Calculated properties

Compound, Symmetry, System, Method, Remark, Calculated energy band gap [eV], observed
TiSiC2, P3m1, -, PBEsol, -, 1.06, -
ordered Hf0.5Zr0.5GeSe4, "P2, #3", -, PBEsol, -, 0.56, -
Sc1 Y1, "P-6m2, #187", "+1.5% uniaxial strain along [0001], other dimensions held", rSCAN, -, 0.00, -
Co1 Pt1 Rh1 Ru1, "P4mm, #99", -, r2SCAN+rVV10, -, 0.00, -
B1 N1 Si2, "Pmm2, #25", -, PBE+D3, -, 0.00, -
InTe, C2/m, -0.75% biaxial strain in the (001) plane, PBE+D3, doubtful: the gap is so narrow that the bands may be crossed or inverted, 0.10, "unstrained InTe (I4/mcm): band gap 0.22 eV (polycrystal, optical absorption)"
Ag1 Nb1, "P4/nmm, #129", "+1% biaxial strain in the (001) plane, other dimensions held", PBE, -, 0.00, -
GaAlN2, P3m1, -, GW (G0W0 from PBEsol), -, 4.32, -
K1 La1 O6 Ti2, "P4/mmm, #123", -, HSE06, -, 3.30, -
PbCd2SSe2, P-3m1, +1.2% biaxial strain in the (0001) plane, PBE0@PBE, -, 1.39, -
ordered K0.5Na0.5HS, "Pm, #6", -, LDA, -, 2.56, -
In1 Se1, -, 2D sheet, WC, -, 1.76, -
SrAl2B2S7, R32, -, HSE06, -, 3.50, -
O2 Sn1, "P6_3mc, #186", +1.5% biaxial strain in the (0001) plane, PBE+D3, -, 0.71, unstrained O2 Sn1 (phase not stated): band gap 3.5 eV (before swift heavy ion irradiation)
theta-Al2O3, -, +1% uniaxial strain along [010], PBE0, -, 6.96, "unstrained Al2O3 (θ, C2/m): band gap 7.4 eV"
Al1 B1 N1 P1, "P-6m2, #187", at 1 GPa, HSE06@PBE, -, 1.24, -
C2 K2 Pt1, "P-3m1, #164", +3% uniaxial strain along [11-20], GW (G0W0 from PBE), -, 1.53, -
ordered MgSn0.5Si0.5O3, "R3, #146", -, PBEsol+D3(BJ), -, 3.53, -
HgMgS2, P3m1, -, GW (G0W0 from PBE), -, 1.41, -
ordered GaTe0.5Se0.5, "P3m1, #156", +0.8% biaxial strain in the (0001) plane, vdW-DF-cx, -, 0.35, "GaTe0.5Se0.5 (alloy, monoclinic, C2/m): band gap 1.8 eV (nanostructure, photoluminescence)"
Al1 Co1 Cu1, "F-43m, #216", -, MS2, -, 0.00, -
Mn1 Ni1 Pd1 Pt1, "Pmmm, #47", at 8 GPa, PBE, -, 0.00, -
Se2 Sn1 Te2 Zr1, -, 2D sheet, rev-vdW-DF2, -, 0.00, -
tetragonal BaTiO3, -, -, r2SCAN, -, 2.35, band gap 3.3 eV (n-type)
tetragonal ZrO2, -, "-3.6% biaxial strain in the (110) plane, other dimensions held", GW (G0W0 from PBE), -, 5.35, "unstrained ZrO2 (tetragonal, P42/nmc): band gap 5.8 eV"
In2Te3, -, "sheet, +1% biaxial strain in its plane", PBE, -, 0.00, -
Ge1 In2 O7 Si1, "Cm, #8", -0.8% biaxial strain in the (100) plane, HSE06@PBE, -, 4.31, -
trigonal LiNbO3, -, -, HSE06@PBE, -, 5.46, "optical gap 3.78 eV (ferroelectric, direct, optical absorption)"
brannerite CdV2O6, -, -, HSEsol, -, 3.48, -
ScInN2, P3m1, -3% biaxial strain in the (0001) plane, WC, -, 1.42, -
delafossite AgAlO2, R-3m, -1.2% uniaxial strain along [0001], GLLB-SC, -, 2.82, "unstrained AgAlO2 (3-layer polytype, R-3m): band gap 3.2 eV (powder, diffuse reflectance)"
Hf1 N4 Si2, "Pm, #6", -3% uniaxial strain along [010], HSE06@PBE, -, 3.49, -